Computed values

When Cd₂MnMg [No. 225] is calculated with DFT (r2SCAN), the volume is 19 Å³/atom.
When PtNiTa [No. 107] is calculated with DFT (r2SCAN), the bulk modulus is 252 GPa.
We ran DFT (PBE) on YRb₃F₆ [No. 225] and found that its theoretical least direct gap is 5.77 eV.
We ran DFT (r2SCAN) on TlPd₂Sb [No. 187] and found that its magnetic moment is 0.0 μB/atom.
We ran r2SCAN+rVV10 on CdCrB₂F₈ [No. 2] and found that its largest atomic moment is 2.85 μB, its magnetisation is 0.00 T and its lead of parallel spins over the best other order is -178.3 meV per magnetic atom.
When BiY₂KS₆ [No. 8] is calculated with HSE06+D3, the theoretical least direct gap is 2.95 eV, the density is 4.01 g/cm³ and the energy above competing phases is 108 meV/atom.
We ran DFT (r2SCAN) on ReWB₂ [No. 109] and found that its bulk modulus is 368 GPa.
We ran DFT (PBE) on GaRb₅Se₄ [No. 36] (no spin) and found that its volume is 41 Å³/atom.
We ran DFT (r2SCAN) on CuNa₂F₄ [No. 14] and found that its theoretical least direct gap is 1.72 eV.
When Hf2NiBe [Amm2] is calculated with DFT (r2SCAN), the magnetic moment is 0.0 μB/atom.
When NbP2O7 [P21] is calculated with DFT (r2SCAN), the formation energy is -2.5 eV/atom.
When CoRaLi₂O₄ [No. 121] is calculated with r2SCAN+U, the formation energy is -1.9 eV/atom.
When SnScLi [No. 216] is calculated with DFT (PBE), the theoretical band gap is 0.0 eV.
When HgF2 [I-4m2] is calculated with DFT (r2SCAN), the theoretical band gap is 0.1 eV.
We ran r2SCAN+rVV10 on KScSe2 [P-3m1] and found that its volume is 26 Å³/atom.
We ran hybrid DFT (HSE06) on Cu₃K₃Sb₂ [No. 166] and found that its theoretical least direct gap is 1.82 eV, its density is 3.92 g/cm³ and its energy above competing phases is 3 meV/atom.
We ran r2SCAN+U on FePO₄ (ferric phosphate) [No. 1] and found that its volume is 18 Å³/atom. When FePO4 (P3121) is measured, the volume is 13.73 Å³/atom (diffraction).
When Pt₅EuH₄ [No. 65] is calculated with DFT (r2SCAN), the density is 15.01 g/cm³, the energy above competing phases is 86 meV/atom, the cohesive energy is 4.31 eV/atom and the states at Fermi level is 0.49 per eV per atom.
We ran hybrid DFT (HSE06) on NO₂Br [No. 59] and found that its theoretical band gap is 3.5 eV.
When CsAlO₂ (cesium aluminate) [No. 227] is calculated with r2SCAN+rVV10, the formation energy is -2.8 eV/atom.
We ran optB86b-vdW on Ta₃HfTe₆ [No. 8] and found that its magnetic moment is 0.0 μB/atom.
When VTeSe [No. 11] is calculated with DFT (r2SCAN), the density is 5.96 g/cm³, the energy above competing phases is 65 meV/atom, the cohesive energy is 3.84 eV/atom and the states at Fermi level is 0.43 per eV per atom.
When CuTbS₂ [No. 14] is calculated with DFT (r2SCAN) (remark: 4f levels left out), the theoretical least direct gap is 1.51 eV.
When PbMg₄BaSb₂ [No. 123] is calculated with HSEsol, the theoretical least direct gap is 0.67 eV, the density is 4.96 g/cm³ and the energy above competing phases is 40 meV/atom.